Ba₂BiIrO₆ (R3̄, #148) by r2SCAN → cell volume per atom 15.3 A^3/atom
RbAgHgTe₂ (I4̄m2, #119) by r2SCAN → cell volume per atom 32.8 A^3/atom
BaRu₃Sn₆ (Cmcm, #63) by r2SCAN → cell volume per atom 23.9 A^3/atom
Y₃Pd₂Si (Pnma, #62) by r2SCAN → cell volume per atom 22.5 A^3/atom
Li2SrTe2 (P-3m1) by r2SCAN+rVV10 → cell volume per atom 28.5 A^3/atom
Rb2HfO3 (C2/m) by r2SCAN+rVV10 → cell volume per atom 16.6 A^3/atom
Li₃TcO₅ (P4/nmm, #129) by r2SCAN → cell volume per atom 11.1 A^3/atom
LiSO₃F (lithium fluorosulfate) (C2/m, #12) by r2SCAN+rVV10 → cell volume per atom 12.2 A^3/atom [measured: volume 13.50 Å³/atom (diffraction)]